Simulation summary

crystal & symmetry & case & theory & remark & result & experiment \\
\hline
MgCu2I4 (magnesium copper iodide) & I-42m, tetragonal & - & HSE06 & - & calculated Eg^dir 3.322 eV; G_VRH 9.17 GPa; E_VRH 23.51 GPa; elastic stiffness constant C11 25.81 GPa; elastic stiffness constant C12 15.01 GPa; elastic stiffness constant C13 14.01 GPa & - \\
ordered In0.5Al0.5S0.25Te0.75 & P3m1, trigonal & +2% biaxial strain in (0001), no Poisson relaxation & LDA & - & calculated Eg^dir 0.344 eV & - \\
HfZnCuLiS4 & P222, orthorhombic & +1% [010] uniaxial strain & r²SCAN0 & - & calculated Eg^dir 3.621 eV & - \\
Ba3ZnSe4 (barium zinc selenide) & R-3c, rhombohedral & +1.6% [0001] uniaxial strain & MS-B86bl & - & calculated Eg^dir 2.255 eV & - \\
InGaAl5P7 & R3m & - & PBEsol+D3(BJ) & - & calculated Eg^dir 1.503 eV & - \\
C34H16 & P21/c, monoclinic & ε_biax = -0.75% in the (001) plane & HSE06+D3 & - & calculated Eg^dir 2.037 eV; hole effective mass (harmonic mean over directions) 2.797 m_0 & - \\
AsFCl2 & Cm, monoclinic & - & r²SCAN+D3(BJ) & doubtful: it relaxed to a cell whose proportions differ from the given one's by over 8% & calculated Eg^dir 4.396 eV & - \\
RbNa2P (rubidium sodium phosphide) & R3m, rhombohedral & - & rSCAN & - & calculated Eg^dir 0.281 eV & - \\
ZnPb3S2Se2 & R3m, rhombohedral & - & mBEEF & - & calculated Eg^dir 0.722 eV & - \\
wurtzite-stannite Cu2ZnGeS4 & Pmn21 & - & mTASK & - & calculated Eg^dir 1.599 eV & smallest direct gap = 2.38 eV (300 K, electrolyte electroreflectance) \\
CTe2 (carbon ditelluride) & P42/mnm, tetragonal & - & TASK & - & calculated Eg^dir 1.982 eV & - \\
BaSe2Mo2O11 & Cmc21, orthorhombic & - & HSE06@PBE & - & calculated Eg^dir 4.311 eV & - \\
Sr3Bi2Se6 (strontium bismuth selenide) & R-3m, rhombohedral & ε = +2.4% along [1-100], all other strain components zero & HSE06+D3(BJ) & - & calculated Eg^dir 1.238 eV & - \\
HfNaK2OF5 & I4mm, tetragonal & - & SCAN+rVV10 & - & calculated Eg^dir 5.337 eV & - \\
Al2Ga3InAs2Sb4 & P1, triclinic & - & HSE06 & - & calculated Eg^dir 1.017 eV & - \\
C26H18N4Ni & Cmc21 & at 4 GPa & revPBE0 & doubtful: the k-mesh, or the interpolation on it, may be too coarse & calculated Eg^dir 2.440 eV & - \\
Cu4Cd2SiGeS8 & Amm2 & on the lattice of Cu4Zn2SiGeS8 & HSE06 & - & calculated Eg^dir 2.260 eV & - \\
TaVO5 (tantalum vanadium oxide) & Pmc21, orthorhombic & ε_biax = +3% in the (001) plane & HSE06 & - & calculated Eg^dir 2.965 eV & - \\
orthorhombic-II hafnium dioxide & - & +1% [010] uniaxial strain & PBEsol & - & calculated Eg^dir 3.366 eV & unstrained HfO2 (monoclinic, P21/c): smallest direct gap = 5.61 eV (powder, 300 K, diffuse reflectance) \\
ZrMnO4 (zirconium manganese oxide) & P21/c, monoclinic & with the lattice vectors of TiMnO4 & PBEsol & - & calculated Eg^dir 0.956 eV & - \\
scheelite-type LuVO4 & I41/a & +1.6% biaxial strain in the (001) plane, other dimensions held & DD-RSH-CAM & - & calculated Eg^dir 5.521 eV & unstrained LuVO4 (I41/amd): band gap = 3.8 eV (single crystal) \\
ordered Cd0.75Mg0.25S0.5Se0.5 & Cmmm, orthorhombic & - & SOGGA11 & - & calculated Eg^dir 0.316 eV & - \\
Cu4In2Al2S6TeSe & P1 & at 1.5 GPa & GLLB-SC & - & calculated Eg^dir 1.973 eV & - \\
rutile tin(IV) oxide & P42/mnm, tetragonal & -2.25% biaxial strain in (100), no Poisson relaxation & HSE06 & - & calculated Eg^dir 3.502 eV; hole effective mass (harmonic mean over directions) 1.371 m_0; energy difference ΔE with respect to the unstrained lattice 20.98 meV atom⁻¹; average of the two in-plane principal stresses (tension taken as positive) -12.41 GPa & unstrained SnO2 (P42/mnm): band gap = 3.47 eV (298 K) \\